DFT results

formula, space group, system, functional, remark, result, measured
ordered Al₀.₇₅Ga₀.₂₅As, P-43m, +1.5% (111) biaxial strain, SevenNet-l3i5 (machine-learned potential), -, volume 24 A^3/atom, -
TiIrO3, R3c, at 5 GPa, GGA-PBEsol, -, density of electronic states g(E) within roughly 0.2 eV on either side of the Fermi level 0.714 states/eV per atom; spin polarization near the Fermi level 40.33 %; maximum local spin moment 0.285 Bohr magnetons, -
Li₂H₆SeSO₁₀, P1, -, GGA-PBEsol, doubtful, orientationally averaged effective hole mass (harmonic average) 4.205 m0, -
Sc₂CF₂, P-3m1, -, GGA-PBEsol, -, formation energy -2.5 eV atom⁻¹, -
Ir₄ScLa, F-43m, -, GGA-PBE, doubtful: it includes the strain energy of another functional's geometry, formation energy -0.6 eV atom⁻¹, -
TaMnFe4, P63mc, -, SevenNet-0 (machine-learned potential), -, formation energy -0.1 eV atom⁻¹, -
ferroelectric TaLiO₃, R3c, -, PW91, -, formation energy -2.9 eV atom⁻¹, "formation enthalpy = -2.9418 eV/atom (hexagonal, 298 K)"
SnYSbS₄, -, 2D slab, WC, doubtful, E_vac − E_VBM 5.7 eV, -
PbSnGe₂Se₄, Pm, +0.75% (001) biaxial strain, DFT-LDA, -, volume 24 A^3/atom, -
ZrNiSi2, P4/mmm, on the lattice of TiNiSi2, WC, -, density of electronic states g(E) within roughly 0.2 eV on either side of the Fermi level 0.396 states/eV per atom; maximum local spin moment 0.000 Bohr magnetons, -
ordered Ga₀.₆Al₀.₄N, Imm2, -, PET-OMAD-S (machine-learned potential), -, volume 11 A^3/atom, -
TeCrO₆, Amm2, -, SCAN, doubtful: it includes the strain energy of another functional's geometry, formation energy -1.2 eV atom⁻¹, -
In2PSb, P3m1, +0.5% biaxial strain in the (0001) plane, MACE-MPA-0 (machine-learned potential), -, strain energy 0.472 meV atom⁻¹; mean in-plane stress σ∥ (positive = tensile) 0.483 GPa, -
rock-salt CdTe, Fm-3m, -, PET-OMat-S (machine-learned potential), -, volume 29 A^3/atom, CdTe (F-43m): volume = 34.01 Å³/atom (diffraction)
Fe₃ReN, Pm-3m, -, WC, -, net magnetization 0.9 μB per atom, -
anatase-type SnO₂, -, -, HSE06@PBE, -, theoretical smallest direct gap 3.320 eV, "SnO2 (rutile, P42/mnm): band gap = 3.5 eV"